Simulation summary

Compound	Symmetry	Case	Functional	Remark	Result	experiment
Al5NbTi2	I4/mmm	-	GGA-PBEsol	-	D(E) averaged from about 0.2 eV below to about 0.2 eV above EF 0.621 states/eV per atom; Voigt–Reuss–Hill shear modulus 79.81 GPa; E_VRH 197.6 GPa; second-order elastic constant C11 192.6 GPa; second-order elastic constant C12 100.5 GPa; second-order elastic constant C13 85.09 GPa	-
Cu2CaO3	Pmmn	antimony at the copper position (SbCu), 1/16 substitution	r2SCAN meta-GGA	-	substitutional energy -0.13 eV	-
Zn2SeTe	P3m1	Sb substituting for Te (site 3 of 4), 1 in 12	GGA-PBEsol	doubtful: the moment doesn't fit the electron count, so bands are partly filled on this k-mesh	net spin magnetisation per cell 0.502 μ_B; maximum spin magnetic moment on a single atom 0.064 μ_B	-
ZrHf7N8	P-1	neutral hafnium-site vacancy (VHf) (site 1 of 4), 32-atom supercell, elemental reference states	PET-OMAD-S (machine-learned potential)	-	ΔEf 2.30 eV	-
Rb2KAu3Bi2	R-3m	neutral Au vacancy, 32-atom cell	r2SCAN meta-GGA	doubtful: the cell, or its vacuum, may be too small for this result	mean outward relaxation of the nearest neighbours around the defect 0.349 Å; largest displacement of a host atom 0.657 Å	-
AlCu2Ti	Fm-3m	platinum at the copper position (PtCu), 1/16 substitution	r2SCAN meta-GGA	-	D(E) averaged from about 0.4 eV below to about 0.4 eV above EF 0.393 states/eV per atom	-
Nb2GaN	P63/mmc	neutral Ar interstitial, 32-atom cell, from the pure elements	GGA-PBEsol	-	ΔEf 7.41 eV	-
Sn3TiS8	R-3m	neutral sulfur-site vacancy (VS) (next to 2 Sn and 1 Ti), 24-atom supercell, elemental reference states	r2SCAN meta-GGA	-	ΔEf 1.39 eV	-
Sb4SSeTe4	Cm	-	r2SCAN+D3(BJ)	-	average interlayer spacing 9.977 Å	-
Ga3Al4N7	C2/m	Ge substituting for Al (site 2 of 2), 1 in 16	mBEEF	doubtful: it includes the strain energy of another functional's geometry	substitutional energy 5.33 eV	-
TiMo3S7Te	P3m1	neutral S vacancy (site 5 of 7), 36-atom cell	rVV10	-	D(E) averaged from about 0.4 eV below to about 0.4 eV above EF 0.321 states/eV per atom; spin polarisation near the Fermi level 15.14 %; net spin magnetisation per cell 1.801 μ_B; maximum spin magnetic moment on a single atom 0.402 μ_B	-
PbGeTeO6	P312	(11-20) surface, 5.1 Å film	r2SCAN meta-GGA	-	computed electronic band gap 3.26 eV	-
Pt2Nb3Ti4	P-3m1	neutral hydrogen interstitial (H_i), 36 atoms per supercell	HSE06 hybrid DFT	-	D(E) averaged from about 0.4 eV below to about 0.4 eV above EF 0.444 states/eV per atom	-
ScZr2Co	Pnma	-	GGA-PBEsol	-	cell volume per atom 19.4 A^3/atom	-
LiCl	P42/mnm	(101) surface, 10.1 Å film	r2SCAN+D4	-	valence band maximum below the vacuum level 7.66 eV	-
Zn2IrSr	P63/mmc	gold at the zinc position (AuZn), 1/16 substitution	HSE06 hybrid DFT	doubtful: the cells may differ in a second way, such as a distortion that only some of them made, so their differences needn't come from the stated change	D(E) averaged from about 0.4 eV below to about 0.4 eV above EF 0.411 states/eV per atom	-
SnAg2STe2	Cm	bismuth at the tellurium position (BiTe), 1/12 substitution	HSE06 hybrid DFT	-	computed energy of the lowest unoccupied state relative to the highest occupied state 0.000 eV	-
MoNb2Ti	F-43m	-	DFT-LDA	-	D(E) averaged from about 0.2 eV below to about 0.2 eV above EF 1.523 states/eV per atom; average Fermi velocity 4.435 10⁵ m/s	-
La2P2SeS	Pnma	-	GGA-PBEsol	-	cell volume per atom 23.2 A^3/atom	-
TaRu5Al4	P4/mmm	-	HSEsol	-	D(E) averaged from about 0.4 eV below to about 0.4 eV above EF 0.378 states/eV per atom	-
IrSc2Mg	Fm-3m	(110) facet, 9.4 Å slab	BLYP	doubtful: it includes the strain energy of another functional's geometry	surface energy 0.87 J m-2	-
alpha-SnO	P4/nmm	-	rev-vdW-DF2	-	cell volume per atom 17.9 A^3/atom	volume = 17.48 Å³/atom (diffraction)
SnMnAgTlBr6	R3	-	HSE06 hybrid DFT	-	maximum spin magnetic moment on a single atom 4.569 μ_B; energy relative to the composition-weighted average of Tl2MnSnBr6 and Ag2MnSnBr6 in their R-3 forms 20.27 meV/atom	-
alpha-cristobalite GeO2	-	-	HSE06 hybrid DFT	-	computed widest DOS gap near the Fermi level EF 5.404 eV; computed energy of the lowest unoccupied state relative to the highest occupied state 5.404 eV	GeO2 (rutile, P42/mnm): band gap = 4.68 eV
GaHf4GeC2	P-6m2	-	MACE-MPA-0 (machine-learned potential)	-	Voigt–Reuss–Hill shear modulus 87.05 GPa; E_VRH 218.1 GPa; second-order elastic constant C11 267.1 GPa; second-order elastic constant C12 102.9 GPa; second-order elastic constant C13 92.95 GPa; second-order elastic constant C33 218.2 GPa	-
ZnNi2Mn	Fm-3m	(110) facet, 4.0 Å slab	HISS	doubtful: it includes the strain energy of another functional's geometry	surface energy 1.53 J m-2	-
Al3AgTi	R3m	neutral antisite titanium on the aluminum sublattice (TiAl) (next to 9 Al and 3 Ti), 35-atom supercell, elemental reference states	PET-OMat-S (machine-learned potential)	-	ΔEf -0.48 eV	-
NpGe3	P4/mmm	neutral neptunium-site vacancy (VNp), germanium-rich, 32 atoms/cell	GGA-PBEsol	-	ΔEf 1.18 eV	-
GdMg3	Fm-3m	(110) facet, 7.7 Å slab	LDA (VWN)	not the ground state; doubtful	D(E) averaged from about 0.2 eV below to about 0.2 eV above EF 1.214 states/eV per atom	-
CoIr2Ru	P4/mmm	(110) facet, 3.8 Å slab	GGA-PBEsol	-	D(E) averaged from about 0.2 eV below to about 0.2 eV above EF 1.762 states/eV per atom; spin polarisation near the Fermi level -18.68 %; maximum spin magnetic moment on a single atom 1.371 μ_B	-
Cu2CdGeSe2S2	Fmm2	-	MACE-MPA-0 (machine-learned potential)	-	Voigt–Reuss–Hill shear modulus 21.43 GPa; E_VRH 57.34 GPa; max. Γ phonon freq. (computed cell) 303.9 cm^-1; energy relative to the composition-weighted average of Cu2CdGeSe4 and Cu2CdGeS4 in their I-42m forms 4.922 meV/atom; Voigt-Reuss-Hill Poisson ratio ν_VRH 0.338; aggregate compressional wave velocity VP 4.178 km/s	-
fluorite-type HgF2	-	-	r2SCAN meta-GGA	-	lattice parameter a 5.547 Å	a = 5.54 Å (fluorite type)